Computed values

Compound, Symmetry, experiment, Method, Result
LiN3, "C2/m, #12", -, DFT-r2SCAN, calculated minimum direct energy gap 4.62 eV
PtSe2, P-3m1, "a = 3.732, c = 5.072 Å (CdI2 type)", SCAN, unit cell dimension a 3.697 Å; unit-cell edge length c 5.797 Å
zircon-type TmPO4, -, volume 11.62 Å³/atom (diffraction), DFT-r2SCAN, atomic volume 11.5 Å³/atom
CoSb3, Im-3, "formation enthalpy -0.173 eV/atom (single crystal, 298 K)", DFT-PBEsol, ΔH_f -0.21 eV/atom